Calculated properties

GFN1-xTB (tight binding) gives InGa4PAs4 [R3m] (remark: without LO-TO splitting) a highest-frequency Γ mode without LO–TO splitting of 325 cm^-1.

DFT (PBEsol) gives MoRh [P2/m] (remark: without LO-TO splitting) a highest-frequency Γ mode without LO–TO splitting of 247 cm^-1.

rVV10 gives 2H-MoTe2 (remark: without LO-TO splitting) a highest-frequency Γ mode without LO–TO splitting of 273 cm^-1. Experiment gives MoTe2 (P63/mmc) a highest zone-centre phonon of 290 cm⁻¹ (micro-Raman).

r2SCAN meta-GGA predicts that xenotime-type GdAsO4 (+2.25% shear deformation between [110] and [001]) (remark: without LO-TO splitting) has a highest-frequency Γ mode without LO–TO splitting of 877 cm^-1. Experimentally, unstrained GdAsO4 (I41/amd) has a highest zone-centre phonon of 887 cm⁻¹ (polarised Raman).

HSE06 hybrid DFT gives Sr3GaO [Pm-3m] (remark: without LO-TO splitting) a highest-frequency Γ mode without LO–TO splitting of 237 cm^-1.

BEEF-vdW gives KRbSe [F-43m] (remark: without LO-TO splitting) a highest-frequency Γ mode without LO–TO splitting of 105 cm^-1.

MACE-MPA-0 (machine-learned potential) gives NaMg4Sb3 [P4/mmm] (at p = 2 GPa) (remark: without LO-TO splitting) a highest-frequency Γ mode without LO–TO splitting of 260 cm^-1.

PET-MAD-S 1.6 (machine-learned potential) gives Au2HgGeTe4 [I-42m] (remark: without LO-TO splitting) a highest-frequency Γ mode without LO–TO splitting of 201 cm^-1.

DFT (PBEsol) predicts that In4NP2Sb [P3m1] (remark: without LO-TO splitting) has a highest-frequency Γ mode without LO–TO splitting of 506 cm^-1.

DFT (PBEsol) gives Sr2ThLi2S5 [C2/m] (remark: without LO-TO splitting) a highest-frequency Γ mode without LO–TO splitting of 408 cm^-1.

vdW-DF3-opt2 predicts that V2Te [P4/nmm] (remark: without LO-TO splitting) has a highest-frequency Γ mode without LO–TO splitting of 304 cm^-1.

DFT (PBEsol) gives Cs2CdTe2 [Ibam] (remark: without LO-TO splitting) a highest-frequency Γ mode without LO–TO splitting of 155 cm^-1.

MACE-MPA-0 (machine-learned potential) predicts that SrTiSb [I4/mmm] (-0.5% (110) biaxial strain) (remark: without LO-TO splitting) has a highest-frequency Γ mode without LO–TO splitting of 164 cm^-1.

DFT (PBEsol) gives CrGaV2O8 [C2/m] (remark: without LO-TO splitting) a highest-frequency Γ mode without LO–TO splitting of 920 cm^-1.

r2SCAN meta-GGA predicts that SnGeSe4 [C2] (uniaxially strained by -3% along [100]) (remark: without LO-TO splitting) has a highest-frequency Γ mode without LO–TO splitting of 282 cm^-1.

PET-MAD-S 1.6 (machine-learned potential) gives CoGe2 [Cmce] (+1.5% biaxial strain in the (100) plane) (remark: without LO-TO splitting) a highest-frequency Γ mode without LO–TO splitting of 270 cm^-1.

rVV10 predicts that SnSb2Te4 [R-3m] (-1.5% uniaxial deformation along [1-100], cell otherwise fixed) (remark: without LO-TO splitting) has a highest-frequency Γ mode without LO–TO splitting of 156 cm^-1. In the lab, unstrained SnSb2Te4 (R-3m) shows a highest zone-centre phonon of 160.9 cm⁻¹ (Raman scattering).

AM05 gives Cs3SeO4H [P-43m] (lattice fixed to that of Cs3SO4H) (remark: without LO-TO splitting) a highest-frequency Γ mode without LO–TO splitting of 825 cm^-1.

PET-MAD-S 1.6 (machine-learned potential) gives Be2CuGaS4 [I-42m] (remark: without LO-TO splitting) a highest-frequency Γ mode without LO–TO splitting of 563 cm^-1.

HSE06 hybrid DFT gives Li2SnO3 [Cmmm] (+2.4% uniaxial strain along [100]) (remark: without LO-TO splitting) a highest-frequency Γ mode without LO–TO splitting of 646 cm^-1.

r2SCAN meta-GGA gives CsKTl2Pb2 [P4mm] (remark: without LO-TO splitting) a highest-frequency Γ mode without LO–TO splitting of 97 cm^-1.

r2SCAN meta-GGA gives MgCoGe [P4/nmm] (-0.75% (001) biaxial strain) (remark: without LO-TO splitting) a highest-frequency Γ mode without LO–TO splitting of 306 cm^-1.

PET-OMat-S (machine-learned potential) gives La2NiGaC [P4/mmm] (remark: without LO-TO splitting) a highest-frequency Γ mode without LO–TO splitting of 769 cm^-1.

r2SCAN+D3(BJ) predicts that CsKAg2O4 [C2] (-2% biaxial strain in the (001) plane) (remark: without LO-TO splitting) has a highest-frequency Γ mode without LO–TO splitting of 599 cm^-1.